{"compound": "Bi2O2Se", "space_group": "R-3m", "method": "PBE+D3", "remark": "doubtful", "directionally averaged hole effective mass (harmonic mean) [m₀]": 0.821, "measured": "Bi2O2Se (I4/mmm): hole mass = 0.3 m_e (single crystal, transverse, ARPES)"}
{"compound": "zirconium silicate (ZrSiO₄)", "space_group": "Cmmm", "method": "r²SCAN", "directionally averaged hole effective mass (harmonic mean) [m₀]": 1.711}
{"compound": "TaK₂AsO₆", "space_group": "Fm-3m", "method": "GGA-PBEsol", "remark": "doubtful", "directionally averaged hole effective mass (harmonic mean) [m₀]": 1.320}
{"compound": "SnGe₂Si₃N₈", "space_group": "Pm", "system": "biaxially strained by +3.6% in the (001) plane", "method": "GGA-PBE", "remark": "doubtful", "directionally averaged hole effective mass (harmonic mean) [m₀]": 1.404}
{"compound": "AlBiO₃", "space_group": "R3m", "system": "constrained to the BiFeO₃ lattice", "method": "GGA-PBEsol", "directionally averaged hole effective mass (harmonic mean) [m₀]": 1.429}
{"compound": "ZnCd₃Te₂Se₂", "space_group": "Amm2", "system": "uniaxial ε_[001] = -3.6%, ε_⊥ = 0", "method": "GGA-PBEsol", "directionally averaged hole effective mass (harmonic mean) [m₀]": 0.166, "elastic strain energy [meV/atom]": 8.185, "uniaxial stress (tension positive) [GPa]": -2.281}
{"compound": "alpha-cadmium sulfate", "space_group": "Pmn2₁", "method": "GGA-PBEsol", "remark": "doubtful", "directionally averaged hole effective mass (harmonic mean) [m₀]": 6.092}
{"compound": "Zn₄KPO₃", "space_group": "P-6m2", "method": "GGA-PBE", "directionally averaged hole effective mass (harmonic mean) [m₀]": 0.269}
{"compound": "GaScN₂", "space_group": "P2/m", "system": "constrained to the ScInN₂ lattice", "method": "GGA-PBEsol", "directionally averaged hole effective mass (harmonic mean) [m₀]": 0.657}
{"compound": "Zn₆MgO₇", "space_group": "Imm2", "system": "under biaxial strain of +3% in the (001) plane, other dimensions fixed", "method": "r²SCAN+D4", "directionally averaged hole effective mass (harmonic mean) [m₀]": 0.627}
{"compound": "Zn₅S₂Se₃", "space_group": "I-4m2", "method": "WC", "directionally averaged hole effective mass (harmonic mean) [m₀]": 0.252}
{"compound": "Sn₂S₃Se", "space_group": "Imm2", "system": "+1.2% axial strain in the [100] direction", "method": "LDA", "remark": "doubtful", "directionally averaged hole effective mass (harmonic mean) [m₀]": 0.716}
{"compound": "Al₂Ga₃InN₆", "space_group": "Cm", "system": "under biaxial strain of +3% in the (001) plane, other dimensions fixed", "method": "LDA", "directionally averaged hole effective mass (harmonic mean) [m₀]": 0.639, "elastic strain energy [meV/atom]": 26.62, "mean in-plane stress σ_∥ (positive = tensile) [GPa]": 11.90}
{"compound": "SnPbZrTiO6", "space_group": "Imm2", "system": "+2.4% biaxial strain in the (001) plane, other dimensions held", "method": "r²SCAN", "directionally averaged hole effective mass (harmonic mean) [m₀]": 0.709, "elastic strain energy [meV/atom]": 13.90, "mean in-plane stress σ_∥ (positive = tensile) [GPa]": 6.851}
{"compound": "α-quartz SiO2", "space_group": "P3221", "method": "GGA-PBEsol", "remark": "doubtful", "directionally averaged hole effective mass (harmonic mean) [m₀]": 3.267}
{"compound": "Pb3ZrTi2O9", "space_group": "Cmmm", "method": "mBJ", "remark": "doubtful", "directionally averaged hole effective mass (harmonic mean) [m₀]": 0.611}